Calculated properties

Calculations on Ga₅AlSb₅P in Cm with DFT-PBE yield a mean bond length at the Sb site for 4-fold coordination of 2.675 Å and a mean bond length at the P site for 4-fold coordination of 2.489 Å.

Calculations on NiAgCu₂ in P4mm with DFT-r2SCAN yield an E_f of 0.14 eV/atom.

With DFT-PBE, we obtain for SnGeSi(100) in C2/m (6.2 Å film, hydrogen-capped) (remark: doubtful: it includes the strain energy of another functional's geometry) a surface energy referenced to the bulk and molecular H₂ of 0.300 J/m².

Measurements on MoSSe (P3m1) find an optical gap of 1.68 eV (film, 1 layer, photoluminescence). With PBE+D3(BJ), we obtain for 3R-MoSSe in R3m a calculated band gap of 0.65 eV.

With DFT-PBEsol, we obtain for substitutional gallium on the thallium site in Zr₃Tl in Pm3̄n (1 in 8) a DOS near E_F (about ±0.4 eV) of 0.979 states/eV per atom.

Calculations on a neutral tin-site vacancy in Mg₂SnGeO₆ in R3 (40-atom cell) with revPBE+D3 yield a net spin magnetization integrated over the cell of 4 μB and a largest atomic spin magnetic moment of 0.370 μB.

With r²SCAN+D3(BJ), we obtain for a neutral indium-site vacancy (site 2 of 7) in In₇P₂As₅ in R3m (42-atom cell, from the pure elements) (remark: doubtful: it includes the strain energy of another functional's geometry) an E_form of 4.17 eV.

Calculations on TiNiSi₂(001) in Pmmn (9.7 Å film) with PW91 yield a DOS near E_F (about ±0.2 eV) of 0.673 states/eV per atom.

With DFT (LDA), we obtain for a neutral copper-on-aluminum antisite defect (site 5 of 5) in CuAl₇ in P2/m (32-atom cell) a DOS near E_F (about ±0.4 eV) of 0.368 states/eV per atom.

Calculations on chalcopyrite magnesium silicon nitride(110) (8.2 Å film) with DFT-PBEsol yield an IP of 5.35 eV.

With DFT-PBEsol, we obtain for ordered GeSe₀.₅Te₀.₅(010) in Cm (8.1 Å film) an IP of 4.71 eV.

With DFT-r2SCAN, we obtain for ordered W₀.₅Mo₀.₅(001) in P2₁/m (15.4 Å film) a work function φ of 4.32 eV.